Computed values

* Ir$_3$Ba$_2$O$_8$ (C2/m, #12), (110)-oriented surface, d$_{slab}$ = 11.1 Å: DFT-LDA work function 3.49 eV
* BaPbTiNbO6 (I4/mmm): r2SCAN meta-GGA volume 13.1 Å³/atom
* Rb9BaCu2Sb4 (P1), far pair: r2SCAN meta-GGA (remark: doubtful: it includes the strain energy of another functional's geometry) interaction energy of the pair (negative for attraction) -1.300 eV
* AuIn2 (Fm-3m), Mg substituting for In, 1 in 16: r2SCAN+SOC (remark: doubtful) density of states within about 0.4 eV of the Fermi level 0.292 states/eV per atom
* Bi$_3$YO$_4$Se$_2$ (Amm2, #38): r2SCAN meta-GGA formation energy -1.63 eV/atom
* SiP (silicon phosphide) (R$\bar{3}$m, #166), ultrathin sheet, layer count 3: PET-MAD-S 1.6+D3(BJ) (machine-learned potential) cleavage energy 0.30 J/m2
* WZn6 (Fm-3m), neutral Zn-on-W antisite, 28-atom cell: SCAN+rVV10 (remark: doubtful) density of states within about 0.4 eV of the Fermi level 0.371 states/eV per atom
* RbZnInAs2 (C2/m), (100) surface, 13.5 Å film: DFT (PBEsol) electron affinity 3.43 eV
* GaAu$_4$La$_2$Si$_3$ (P$\bar{4}$m2, #115), Ge-on-Si substitution (4-fold site), 1 of 12 replaced: WC (remark: doubtful: it includes the strain energy of another functional's geometry) substitution energy 0.00 eV
* Bi$_2$BaO$_6$ (P$\bar{3}$1m, #162), (11$\bar{2}$0)-oriented surface, d$_{slab}$ = 11.2 Å: N12-SX electron affinity 5.26 eV
* BiIn2Sb3Te9 (Cm): r2SCAN+D3(BJ) formation energy -0.24 eV/atom
* Pb4S3Se (Pmmn), (100) surface, 10.5 Å film: MGGAC electron affinity 4.23 eV
* NbSr$_2$N$_3$ (C2/c, #15), Si-on-N substitution (site 3 of 4), 1 of 12 replaced: optB88-vdW (remark: doubtful: it includes the strain energy of another functional's geometry) substitution energy 4.18 eV
* Al$_2$Mn$_2$V$_3$ (R$\bar{3}$m, #166), neutral Al monovacancy, cell size N$_{atoms}$ = 28: MGGAC (remark: doubtful: the cells may be in different spin or electronic states, so their differences needn't come from the stated change) spin polarisation near the Fermi level 24.27 %, net spin moment of the cell 9.073 μB
* α-titanium(III) oxide, Hf-on-Ti substitution, 1 of 16 replaced: EV93 (remark: doubtful: the average over energy may be far from the value at the Fermi level itself, and can even change the other way) density of states within about 0.4 eV of the Fermi level 0.584 states/eV per atom
* TaN (tantalum nitride) (I4$_1$md, #109), (110)-oriented surface, d$_{slab}$ = 17.4 Å: HSE06 hybrid DFT ionization potential 3.10 eV
* Pt2PdTe6, (11-20) film, about 10 Å thick ({10-10} on the underlying hexagonal axes): HSE06 hybrid DFT work function 5.03 eV
* Ag$_2$BaSiSe$_2$Te$_2$ (C2, #5), Bi-on-Se substitution, 1 of 8 replaced: MACE-MPA-0+D3(BJ) (machine-learned potential) substitution energy 1.83 eV
* HfCu2In (Fm-3m), (110) surface, 8.9 Å film: BEEF-vdW work function 4.68 eV
* GaS (gallium(II) sulfide) (C2/m, #12), neutral S monovacancy (site 3 of 3), cell size N$_{atoms}$ = 36: GW (G0W0 from r2SCAN) calculated widest gap near the Fermi level 2.394 eV, calculated gap between filled and empty levels 2.394 eV [expt.: undoped GaS (P63/mmc): band gap 2.53 eV]
* Ga$_4$HgAs$_4$S (R3m, #160): r2SCAN meta-GGA formation energy -0.42 eV/atom
* GaAgSTe (I2$_1$2$_1$2$_1$, #24): HSE06 hybrid DFT calculated widest gap near the Fermi level 1.573 eV, calculated gap between filled and empty levels 1.573 eV
* sillimanite (Al$_2$SiO$_5$), Cu-on-Al substitution (6-fold site), 1 of 8 replaced: WC calculated widest gap near the Fermi level 3.670 eV, calculated gap between filled and empty levels 0.107 eV [expt.: undoped Al2SiO5 (Pnma): band gap 9.1 eV (single crystal, XPS valence edge plus core-level electron energy loss onset)]
* Al$_7$Zn$_2$Y$_3$ (R$\bar{3}$m, #166): DFT-LDA (remark: doubtful) density of states within about 0.4 eV of the Fermi level 0.354 states/eV per atom